Compound & Symmetry & Functional & Remark & Result & measured \\
\hline
MgFeO$_4$ & #13 & HSE06 & - & calculated least direct gap 1.73 eV & - \\
Ba2ZnTeO6 & Fm-3m & r2SCAN0 & - & calculated least direct gap 4.16 eV; density 7.05 g/cm³; energy above competing phases -54 meV/atom & - \\
Fe$_5$(PO$_4$)$_4$ & #2 & r2SCAN+U & - & calculated least direct gap 0.72 eV & - \\
Mg2HgTe3 & Cc & HSE06 & - & calculated least direct gap 2.07 eV & - \\
CaIr2P2 & P3221 & HSE06 & - & calculated least direct gap 0.75 eV & - \\
TmMn2O5 & Pbam & HSE06 & 4f levels left out & calculated least direct gap 3.05 eV & - \\
Bi$_3$Mo$_2$AsO$_{12}$ & #1 & HSE06 & - & calculated least direct gap 3.38 eV & - \\
Ga$_2$AlN$_3$ & #44 & HSE06 & - & calculated least direct gap 3.77 eV & Ga2AlN3 (alloy, P63mc): band gap 4.09 eV (film, photoluminescence peak) \\
Al$_2$SbP & #122 & r2SCANh & - & calculated least direct gap 1.94 eV; calculated band gap with spin-orbit coupling 1.85 eV; density 3.51 g/cm³; energy above competing phases 41 meV/atom & - \\
BiAl(BO3)2 & R-3, no. 148 & HSE06 & - & calculated least direct gap 5.80 eV & - \\
KLiO & Cmce & HSE06 & - & calculated least direct gap 4.13 eV & - \\
MgHg$_2$Cd$_2$Te$_5$ & #119 & r2SCAN & - & calculated least direct gap 0.64 eV & - \\
TmBi$_2$O$_4$Cl & #123 & HSE06 & 4f levels left out & calculated least direct gap 2.75 eV & - \\
Ag$_2$BeGeO$_4$ & #82 & HSE06 & - & calculated least direct gap 2.50 eV & - \\
CsTeSe$_3$ & #14 & HSE06 & - & calculated least direct gap 1.60 eV; calculated band gap with spin-orbit coupling 1.25 eV & - \\
ZnIn$_2$GeN$_4$ & #121 & HSE06 & - & calculated least direct gap 1.54 eV; calculated band gap with spin-orbit coupling 1.53 eV & - \\
BaSr$_4$O$_5$ & #12 & PBE0 & - & calculated least direct gap 5.18 eV; density 5.26 g/cm³; energy above competing phases 16 meV/atom & - \\
MoTeS & #164 & HSE06 & - & calculated least direct gap 1.80 eV & - \\
Ra$_3$WO$_6$ & #225 & r2SCAN & - & calculated least direct gap 3.15 eV & - \\
HfSi2O6 & C2/c & HSE06 & - & calculated least direct gap 7.52 eV & - \\
Zn$_3$WN$_4$ & #31 & HSE06+D3 & - & calculated least direct gap 4.18 eV; density 7.56 g/cm³; energy above competing phases -88 meV/atom & - \\
MgSbF$_5$ & #14 & HSE06 & - & calculated least direct gap 5.60 eV & - \\
TlAlSiO$_4$ & #62 & HSE06 & - & calculated least direct gap 4.86 eV & - \\
Tl$_2$HgSnSe$_4$ & #121 & HSE06 & - & calculated least direct gap 1.13 eV & band gap 1.26 eV \\